Simulation summary

Within PBEsol, the C3V2W (10-10) surface (space group P-62c, hexagonal) (film thickness 12.8 Å) is found to have a vacuum work function of 4.17 eV.
Within r2SCAN, the MoW2 (0 0 1) surface (space group Fmmm, orthorhombic) (film thickness 6.7 Å) is found to have a vacuum work function of 4.90 eV.
Within PBE, the FeNi (10-10) surface (space group R-3m, rhombohedral) (film thickness 3.6 Å) is found to have a vacuum work function of 4.52 eV.
the CNbTaTe (1 0 0) surface (space group Imm2, orthorhombic) (film thickness 9.6 Å) was studied in vdW-DF-cx, where its vacuum work function equals 4.17 eV.
the dinickel boride (1 0 1) surface (space group I4/mcm, tetragonal) (film thickness 8.1 Å) was studied in LDA, where its vacuum work function equals 4.87 eV.
the beta-nickel monohydride (1 1 0) surface (film thickness 11.7 Å) was studied in LDA, where its vacuum work function equals 4.83 eV.
Within PBEsol, the Ge2HfSi2Ti (1 1 0) surface (space group F222, orthorhombic) (film thickness 6.5 Å) is found to have a vacuum work function of 4.63 eV.
Within rVV10, a sheet of NbWTe4 (space group Cm) (3 layers) is found to have a vacuum work function of 5.10 eV.
the SeTe (1 1 0) surface (space group P4/mmm, tetragonal) (film thickness 17.2 Å) was studied in PW91, where its vacuum work function equals 4.66 eV.
the bcc columbium (1 1 1) surface (film thickness 5.6 Å) was studied in LDA, where its vacuum work function equals 3.92 eV. Measurements on it find a work function of 4.36 eV (bcc, single crystal, (111) face).
A (100) thin film of Al3Li (approx. thickness 10 Å, Pb instead of the outermost Al) was studied in LDA, where its vacuum work function equals 3.89 eV.
Within PBE, the CHf2Si (1 0 0) surface (space group Pmn2_1, orthorhombic) (film thickness 4.8 Å) is found to have a vacuum work function of 3.20 eV.
Within PBEsol, the ordered Hf0.5Zr0.5Se2 (11-20) surface (space group R-3m, rhombohedral) (film thickness 5.0 Å) (remark: doubtful) is found to have a vacuum work function of 4.84 eV.
Within PBE, a (001) thin film of indium(II) telluride (approx. thickness 9 Å, Ga instead of the outermost In) (remark: doubtful) is found to have a vacuum work function of 4.42 eV.
Within PBE, a (100) thin film of PdSn (approx. thickness 9 Å, Si instead of the outermost Sn) is found to have a vacuum work function of 4.67 eV.
A (010) thin film of GaSiTi2 (thickness: approx. 10 Å, indexing: ordered cell, substitution: Ge for outermost Ga) was studied in PBE, where its vacuum work function equals 4.06 eV.
Within PBEsol, the Ir3Mo (1 1 1) surface (space group Pm-3m, cubic) (film thickness 6.7 Å) is found to have a vacuum work function of 5.41 eV.
the chalcopyrite zinc tin diphosphide (1 1 0) surface (space group I-42d, tetragonal) (film thickness 5.9 Å) was studied in LDA, where its vacuum work function equals 5.33 eV.
A sheet of YCBr was studied in PBE, where its vacuum work function equals 4.56 eV.
Within PBE, the Mo2TaW2 (0 1 0) surface (space group Fmm2, orthorhombic) (film thickness 6.8 Å) is found to have a vacuum work function of 4.77 eV.
The (001) surface of bcc Fe (space group Im-3m) (11.3 Å film) was studied in PBE, where its vacuum work function equals 3.90 eV. Experiment gives it a work function of 4.67 eV ((001) face).
Within PBEsol, the Heusler Co2MnSi (1 1 0) surface (film thickness 5.9 Å) is found to have a vacuum work function of 4.85 eV.
A sheet of 6R-TaS2 (space group R3m) (2 layers) was studied in PBE+D3(BJ) (remark: doubtful), where its vacuum work function equals 5.05 eV. Measurements on TaS2 (P63/mmc) find a work function of 5.6 eV.
the elemental tin (0 0 1) surface (space group Cmce, orthorhombic) (film thickness 12.9 Å) was studied in PBE, where its vacuum work function equals 4.00 eV. In the lab, Sn (β (white tin), I41/amd) shows a work function of 4.3 eV (photoelectric).
Within AM05, the CCo2Se (1 0 0) surface (space group Pmn2_1, orthorhombic) (film thickness 7.0 Å) is found to have a vacuum work function of 5.13 eV.
Within r2SCAN, the Mn3Sn (0001) surface (space group P6_3/mmc, hexagonal) (film thickness 4.3 Å) is found to have a vacuum work function of 4.22 eV.
Within PBE, the GaInN3Sc (1 0 0) surface (space group P2_1/m, monoclinic) (film thickness 5.6 Å) is found to have a vacuum work function of 5.02 eV.
Within PBE, the (010) surface of La2CdSi (space group Amm2) (4.5 Å film) is found to have a vacuum work function of 2.83 eV.
Within PBE, the ordered Hf0.5Ti0.5N (0 1 0) surface (space group Pmmn, orthorhombic) (film thickness 4.4 Å) is found to have a vacuum work function of 2.78 eV.
Within WC, the (11-20) surface of LiCoO2 (space group P63mc) (7.1 Å film) is found to have a vacuum work function of 4.40 eV. When LiCoO2 (R-3m) is measured, the work function is 4.36 eV (p-type).
The (100) surface of CaRuO3 (space group Pnma) (5.5 Å film) was studied in PBEsol (remark: doubtful), where its vacuum work function equals 4.62 eV.
Within LDA, the chromium monosilicide (0 0 1) surface (space group P2_13, cubic) (film thickness 9.1 Å) (remark: doubtful) is found to have a vacuum work function of 4.48 eV. As measured, CrSi (P213) has a work function of 3.47 eV (298 K).